DFT results

With DFT-r2SCAN, we obtain for ZnCd₂Te₃ [Imm2, #44] (uniaxial [001] strain of +1.5%) a theoretical electronic band gap of 1.2 eV. Calculations on cubic Laves phase Au₂Na (-1.5% isotropic strain within the (001) plane) with PET-MAD-S 1.6 (machine-learned potential) yield an E(ε) − E(0) of 2.645 meV per atom and a ⟨σ_∥⟩ (tension positive) of -1.440 GPa. Calculations on GeSb₂Se₂Te₂ [I-4m2, #119] with PET-OMat-S (machine-learned potential) yield a formation energy per atom of -0.1 eV per atom. Calculations on La2YAl3O9 [P4/mmm] with HSE06@PBE yield a theoretical min. direct gap of 5.338 eV. With GFN1-xTB (tight binding), we obtain for Ni₂CoIrSi₄ [Pm, #6] (-3% isotropic strain within the (001) plane) (remark: doubtful: it relaxed to a cell whose proportions differ from the given one's by over 8%) a mean atomic volume of 13 Å^3/atom. With DFT-PBE, we obtain for NiAl3 [R-3m] (+1.5% biaxial strain in the (0001) plane, other dimensions held) (remark: doubtful) an avg. Fermi velocity v_F of 6.480 10⁵ m/s. Calculations on GaAl2As3 [P3m1] with HSE06@PBE yield a theoretical electronic band gap of 1.9 eV. Calculations on Zn₂SSe [P3m1, #156] with AM05 yield a theoretical electronic band gap of 1.5 eV. Calculations on BaSrRu2O6 [P4/mmm] (-4.5% biaxial strain in the (001) plane) with DFT (LDA) (remark: doubtful) yield a largest single-site spin moment (m_max) of 0.002 μB. With DFT-r2SCAN, we obtain for an atomically thin sheet of NiClI (remark: doubtful) an electron affinity of 4.3 eV. Calculations on 1T-platinum ditelluride (-1% isotropic strain within the (10-10) plane) with DFT-PBE (remark: without LO-TO splitting) yield a highest phonon wavenumber at q = 0 (without LO–TO splitting) of 165 cm-1. Measurements on Al0.5Ga1.5O3 (alloy, monoclinic beta, C2/m) find a band gap of 5.15 eV (film, XPS energy loss onset). Calculations on AlGa₃O₆ [Cm, #8] with TASK yield a theoretical min. direct gap of 4.540 eV. With DFT-r2SCAN, we obtain for NbAg [Pmma] a formation energy per atom of 0.3 eV per atom. With DFT (LDA), we obtain for Sc2InN3 [Immm] a theoretical electronic band gap of 1.1 eV. With EAM (force field), we obtain for CoNi2Cu2 [R3m] (+0.75% biaxial strain in the (0001) plane) a mean atomic volume of 11 Å^3/atom. With DFT-PBEsol, we obtain for SnPbSTe [R3m] a formation energy per atom of -0.3 eV per atom. With DFT-PBE, we obtain for Bi2RuAlO6 [P4/mmm] a net spin moment of 0.1 μB/atom. With HSE06@PBE, we obtain for MoW₃Te₈ [Pmm2, #25] a theoretical electronic band gap of 1.2 eV. With optB88-vdW, we obtain for MoWTe₄ [P-6m2, #187] a theoretical electronic band gap of 0.8 eV. Experiment gives GaPO4 (P3121) a static permittivity of 6.1 (along a, constant stress). Calculations on gallium(III) phosphate [I-4, #82] with DFT-r2SCAN yield a static ε_r of 4. Calculations on Sn₂C₃Si₃ [Cm, #8] (uniaxial [001] strain of +2.25%) with DFT (LDA) yield a DOS near E_F (about ±0.2 eV) of 0.160 states/eV per atom, an E(ε) − E(0) of 4.824 meV per atom and a longitudinal stress in uniaxial tension (+) or compression (−) of 4.174 GPa. With r2SCAN+D4, we obtain for Mg₂CaAs₂ [P-3m1, #164] a bulk modulus B_0 of 56 GPa. Calculations on Hg₂CdSTe₂ [P3m1, #156] with MACE-MPA-0 (machine-learned potential) yield a c44 of 11.62 GPa, a ν_H of 0.335, a longitudinal acoustic velocity (polycrystalline average) of 2.854 km/s, a transverse elastic wave velocity in the polycrystal of 1.421 km/s and a Debye characteristic temperature from elastic data of 147.0 K. Calculations on SnMg₂SiO₆ [R3, #146] with DFT-PBE yield a formation energy per atom of -2.3 eV per atom. With HSEsol, we obtain for Ti₂GeO₆ [C222, #21] (uniaxial [100] strain of -1.2%) a theoretical electronic band gap of 5.4 eV. With DFT-PBE, we obtain for NbTiC₂ [R-3m, #166] a density of 6.382 g/cm³, an avg. NN distance r_NN of 2.198 angstrom, a lattice parameter a of 3.120 angstrom, a c lattice constant of 15.26 angstrom and an avg. NN distance at the Ti site (6 neighbors) of 2.190 angstrom. Calculations on NbBiPb₂O₆ [P4/mmm, #123] with DFT-PBEsol yield a density of 9.005 g/cm³, an avg. NN distance r_NN of 2.224 angstrom, a lattice parameter a of 4.217 angstrom, a c lattice constant of 8.422 angstrom and an avg. NN distance at the Nb site (2 neighbors) of 1.917 angstrom. Calculations on NbLiP₂ [R-3m, #166] with PET-MAD-S 1.6 (machine-learned potential) yield a mean atomic volume of 17 Å^3/atom. Calculations on WSeTe [P6₃mc, #186] with GW (G₀W₀@PBE) yield a theoretical min. direct gap of 1.714 eV. Experimentally, Mo (Im-3m) has a band gap of 0 eV (a metal, no gap). Calculations on body-centered cubic molybdenum (body-centred cubic before optimization) with revTPSS yield a theoretical electronic band gap of 0.0 eV. Calculations on Sn₄PbS₅ [I4/mmm, #139] with revPBE (remark: doubtful: it includes the strain energy of another functional's geometry) yield a formation energy per atom of -0.4 eV per atom. With DFT (LDA), we obtain for an atomically thin sheet of gallium monosulfide (in the unit cell of GaSe) a valence band maximum below the vacuum level of 6.1 eV.